DFT results

PET-OMAD-S (machine-learned potential) predicts that rhombohedral Sr2N in #166 (uniaxial strain ε = +1.6% along [0001]) has a volume of 31 A^3/atom.
MACE-MPA-0 (machine-learned potential) gives hexagonal InGaTe3 in #194 a volume of 33 A^3/atom.
SevenNet-0 (machine-learned potential) gives rhombohedral Au3AsS3 in #161 (remark: without LO-TO splitting) a highest phonon wavenumber at q = 0 (without LO–TO splitting) of 312 cm⁻¹.
DFT (LDA) predicts that orthorhombic TiW in #65 (remark: without LO-TO splitting) has a highest phonon wavenumber at q = 0 (without LO–TO splitting) of 249 cm⁻¹.
PET-OMAD-S+D3(BJ) (machine-learned potential) predicts that a two-dimensional crystal of As4P3I3 (+4% in-plane biaxial strain) has a ΔE vs. the undeformed cell of 6.898 meV per atom and an average in-plane stress σ2D (+ tensile, − compressive) of 0.742 N/m.
r2SCAN+D3(BJ) gives BiSbTe3 in R3m a volume of 34 A^3/atom.
In experiments on unstrained NiWO4 (P2/c), the highest zone-centre phonon is 887 cm⁻¹ (powder, Raman scattering). SevenNet-l3i5 (machine-learned potential) gives monoclinic NiWO4 in #13 (+3% [100] uniaxial strain, lateral dimensions fixed) (remark: not the ground state; without LO-TO splitting) a highest phonon wavenumber at q = 0 (without LO–TO splitting) of 827 cm⁻¹.
DFT-PBEsol gives TiCo2NiSi2 in Pmc21 (+1.5% uniaxial strain along [100]) a longest Ti–neighbour distance in the first coordination sphere of 2.708 Å and a mean transverse normal strain of -0.613 %.